Q: What does DFT (r2SCAN) give for Li7Ge3OsO12 (C2)?
A: The E_f is -2.0 eV per atom.

Q: What does DFT-PBE give for tantalum disulfide (TaS2) (P6_3/mmc)?
A: The E_f is -1.1 eV per atom.
Measurements on it find a formation enthalpy of -354 kJ/mol (powder, Kubaschewski's thermochemical tables).

Q: What does r2SCAN+U+rVV10 give for Fe5K3F15 (Pbam)?
A: The E_f is -2.7 eV per atom.

Task: estimate the DFT-PBE result for barium fluoride (BaF2) (P2_1).
Answer: net spin moment 0.0 Bohr magnetons per atom

Q: What does r2SCAN+rVV10 give for Sb2Te2Se (R-3m)?
A: The volume per atom is 31 Å³ per atom.

Task: estimate the DFT (r2SCAN) result for Ru4Li3O9 (C2/m).
Answer: density 5.92 g/cm3, formation energy ΔE_cp relative to the most competing phases 158 meV/atom, cohesive energy 4.77 eV per atom and density of states at the Fermi level 0.22 per eV per atom

Q: What does G₀W₀@r2SCAN (with r2SCAN's spin-orbit coupling added) give for LaOSe (Cmce)?
A: The smallest direct bandgap in single-shot GW (G₀W₀) with spin–orbit effects is 2.64 eV and the theoretical difference between the direct and fundamental band gaps (G0W0+SOC) is 0.93 eV.

Task: estimate the DFT-PBE result for niobium monosulfide (NbS) (Pnma).
Answer: density 6.51 g/cm3, formation energy ΔE_cp relative to the most competing phases 51 meV/atom, cohesive energy 5.99 eV per atom and density of states at the Fermi level 0.64 per eV per atom

Q: What does DFT-PBE give for SrHfCl6 (Fddd)?
A: The E_f is -2.1 eV per atom.

Task: estimate the DFT (LDA) result for WC-type molybdenum monocarbide (compare: mixture).
Answer: theoretical LDA band gap 0.00 eV
When MoC (phase not stated) is measured, the band gap is 0 eV (a metal, no gap).

Q: What does r2SCAN+U give for CrAl3O6 (R3)?
A: The theoretical minimum vertical gap between the valence and conduction bands is 4.09 eV.

Task: estimate the PBEsol+DMFT at 600 K with U = 3.2 eV result for MoTlO3 (P4mm) (u: 3.2, double counting: following, kelvin: 600).
Answer: proportion of states on the magnetic ions at the poorer edge of the DMFT band gap, defined as 0 if the gap is absent or set by a broad band 0.0 %

Task: estimate the DFT (r2SCAN) result for LiK2BN2 (I4/mmm).
Answer: density 1.95 g/cm3, formation energy ΔE_cp relative to the most competing phases 87 meV/atom and cohesive energy 3.78 eV per atom

Q: What does DFT (r2SCAN) give for Y2Co2H9 (C2/m)?
A: The E_f is -0.4 eV per atom.

Q: What does DFT (r2SCAN) give for Tl2CrBr4 (P4/mmm)?
A: The E_f is -1.0 eV per atom.

Task: estimate the r2SCAN+U result for CrAgF3 (P-1).
Answer: density 5.33 g/cm3